We ran PBE on ZnSnO2 [Imma] (at 4 GPa) and found that its calculated minimum direct band gap is 1.483 eV.
When unstrained Ta2O5 (Amm2) is measured, the band gap is 4.0 eV (powder, diffuse reflectance). We ran r²SCAN on Ta₂O₅ (tantala) [No. 59] (+2.25% biaxial strain in the (001) plane) and found that its calculated minimum direct band gap is 3.259 eV.
When CsPbBr3 [Pm-3m] (on the lattice of CsPbI3) is calculated with PBEsol, the calculated minimum direct band gap is 1.968 eV.
When Cd₃InAlO₆ [No. 160] (on the lattice of Zn3InAlO6) is calculated with r²SCAN, the calculated minimum direct band gap is 0.830 eV.
When Li2AsPS6 [Cm] (+1% biaxial strain in the (100) plane) is calculated with HSE06@PBE, the calculated minimum direct band gap is 2.853 eV.
When Cd₅ZnS₆ [No. 146] (on the lattice of Cd5ZnSe6) is calculated with HSE06@PBE, the calculated minimum direct band gap is 1.852 eV.
We ran HSEsol on ordered Mg₀.₇₅Zn₀.₂₅O [No. 221] (+1.5% shear strain between [001] and [110]) and found that its calculated minimum direct band gap is 5.106 eV.
As measured, unstrained GaS (P63/mmc) has a smallest direct gap of 2.8 eV (298 K, approximate one-photon absorption edge). We ran PBE0 on GaS (gallium(II) sulfide) [No. 187] (on the lattice of GaSe) and found that its calculated minimum direct band gap is 2.389 eV.